First-principles data

β-Mg2P2O7 (C2/m), interstitial H, in the growth that favours it most by r2SCAN with HSE06 band edges -> formation energy at the VBM for charge state +1 -2.14 eV, formation energy at the VBM for charge state -1 6.55 eV
Bi₂In₄S₉ (P2₁/m, monoclinic) by r2SCAN+rVV10 -> volume per atom 23 Å3/atom; vs experiment: volume = 23.40 Å³/atom (diffraction)
WMoO₆ (Amm2, orthorhombic) by DFT-r2SCAN -> theoretical direct band gap 1.93 eV, theoretical E_g^SOC 1.78 eV
BiCr3(BO3)4 (R32), (10-11) surface, ending in O over O and Cr, from the bulk band edges by r2SCAN+U -> ionization potential (IP) 6.5 eV